Calculated properties

Ni7Ag (space group No. 225) / PBEsol+DMFT / largest screened d-shell local moment in the paramagnetic phase 0.370 Bohr magnetons / largest instantaneous d-shell magnetic moment 1.038 Bohr magnetons / effective mass enhancement 2.565
Ag2MgS2 (space group No. 14) / PET-OMAD-S (machine-learned potential) / ΔEf -0.50 eV/atom
TaRh (space group P4/mmm) / PET-OMat-S (machine-learned potential) / volume per atom 15.9 Å3/atom
CdBe2S2Se (space group No. 160) / DFT-PBEsol / bulk modulus 72 GPa
HfAuAg (space group I4mm) / DFT (LDA) / ΔEf -0.38 eV/atom
In4GaP3As2 (space group Imm2), -1% biaxial strain in the (001) plane / PET-OMat-S (machine-learned potential) / volume per atom 26.1 Å3/atom
Al5As2Sb3 (space group R-3m), +1% uniaxial strain along [0001] / DFT (r2SCAN) / density of electronic states g(E) within roughly 0.2 eV on either side of the Fermi level 0.354 states/eV per atom / E_strain 0.712 meV/atom / longitudinal stress in uniaxial tension (+) or compression (−) 0.955 GPa
Sc2FeRuCo4C2 (space group No. 139) / DFT (r2SCAN) / density of electronic states g(E) within roughly 0.2 eV on either side of the Fermi level 0.443 states/eV per atom / spin polarisation near the Fermi level 43.66 % / largest on-site spin moment 1.851 Bohr magnetons
Y3Sc2Al2N7 (space group No. 139) / PET-OMat-S+D3(BJ) (machine-learned potential) / lowest zone-center optical phonon frequency (negative if imaginary) -262.0 cm^-1
Ta2Nb2VC5 (space group No. 160) / DFT (r2SCAN) / volume per atom 10.8 Å3/atom
AgLiMnAsTe4 (space group No. 82) / PBEsol+DMFT / largest screened d-shell local moment in the paramagnetic phase 4.719 Bohr magnetons / largest instantaneous d-shell magnetic moment 4.752 Bohr magnetons
Mg4CdHgSe6 (space group No. 1) / DFT (r2SCAN) (remark: doubtful) / directionally averaged hole effective mass (harmonic mean) 0.465 m0
La2Pd2Tl (space group No. 127) / DFT-PBEsol / ΔEf -0.77 eV/atom
ScAgP2Se6 (space group P-31c) / MACE-MPA-0+D3(BJ) (machine-learned potential) / volume per atom 23.3 Å3/atom
TiCoCu4 (space group No. 216) / MACE-MPA-0 (machine-learned potential) / volume per atom 12.5 Å3/atom
Ca2OsBiO6 (space group No. 148), -2% biaxial strain in the (0001) plane / DFT-PBEsol / optical reflectance for 589 nm light 21.95 % / index of refraction at 589 nm 2.623 / optical constant k at λ = 589 nm 0.563 / index of refraction at 193 nm 1.900 / optical constant k at λ = 193 nm 1.214
ordered GeS0.8Se1.2 (space group No. 156) / r2SCAN+D3(BJ) / calculated density 4.960 g/cm³ / average nearest-neighbour interatomic distance 2.484 Å / a-axis length 3.519 Å / c 30.12 Å / Ge-site bond length averaged over the 6 nearest neighbours 2.494 Å
Ga4B3N7 (space group No. 160) / PET-OMAD-S (machine-learned potential) / elastic stiffness constant C44 116.6 GPa / VRH Poisson's ratio 0.290 / empirical Vickers hardness estimate 17.11 GPa / longitudinal wave speed cL in a polycrystal 8.412 km s⁻¹ / shear sound speed (polycrystalline) 4.576 km s⁻¹ / Debye characteristic temperature from elastic data 731.4 K
C10H8 (space group No. 14), at 0.5 GPa / HSE06+D3(BJ) / volume per atom 8.8 Å3/atom; vs experiment: C10H8 (P21/c) at ambient pressure: volume = 9.50 Å³/atom (80 K, diffraction)
RbLaSe2 (space group R-3m) / evGW@r2SCAN / calculated energy gap 3.93 eV
NiAg3InBi (space group No. 156) / DFT-PBEsol / volume per atom 18.6 Å3/atom
In3AsS3 (space group No. 8) / DFT-PBEsol / median of the energy distribution of optical transitions 4.192 eV
Cs2HfF6 (space group Fm-3m) / DFT-PBEsol / volume per atom 21.5 Å3/atom; vs experiment: Cs2HfF6 (P-3m1): volume = 19.65 Å³/atom (diffraction)
Li2CdSiS2Te2 (space group No. 5) / hybrid DFT (HSE06) / calculated energy gap 2.66 eV